Calculated properties

| Crystal | Symmetry | Case | Functional | Remark | Result | measured |
|---|---|---|---|---|---|---|
| BeMg3Te3S | Cm | - | GGA-PBEsol | - | polycrystalline longitudinal sound velocity 4.248 km s⁻¹; shear sound speed (polycrystalline) 2.109 km s⁻¹; Debye temperature ΘD from the average sound velocity 233.6 K | - |
| Sr2GeS4 | P21/m | - | r²SCAN | without LO-TO splitting | maximum zone-center phonon frequency (no LO-TO splitting) 415 cm⁻¹ | - |
| NaGaIn2Cl6 | R-3 | - | r²SCAN | - | V/N 26.0 Å³ per atom | - |
| ScRuPtSn | I-4m2 | - | HSE | - | lowest optical phonon frequency at Γ (imaginary shown as negative) 120.7 cm⁻¹ | - |
| germanium | P43212 | - | r²SCAN | - | V/N 20.9 Å³ per atom | volume = 20.45 Å³/atom (diffraction) |
| ZrW | Fd-3m | - | r²SCAN | without LO-TO splitting | maximum zone-center phonon frequency (no LO-TO splitting) 203 cm⁻¹ | - |
| K3Sc3TeSe5 | Cm | - | GGA-PBEsol | - | bulk modulus 41 GPa | - |
| CaTiAu2Ge | I-4m2 | - | PET-OMat-S (machine-learned potential) | - | lowest optical phonon frequency at Γ (imaginary shown as negative) 62.82 cm⁻¹ | - |
| Mg4SnSiO8 | I-4 | - | r²SCAN | - | V/N 12.5 Å³ per atom | - |
| full-Heusler VFe2Si | - | at 7.5 gigapascals | LDA | - | total magnetic moment per atom 0.16 μ_B/atom | - |
| τ-manganese aluminum | P4/mmm | uniaxial strain ε = +0.5% along [100] | HISS | - | total magnetic moment per atom 2.05 μ_B/atom | - |
| InAu2Sb | Pm | uniaxial strain ε = +1.5% along [010] | GGA-PBEsol | - | lowest optical phonon frequency at Γ (imaginary shown as negative) 39.12 cm⁻¹ | - |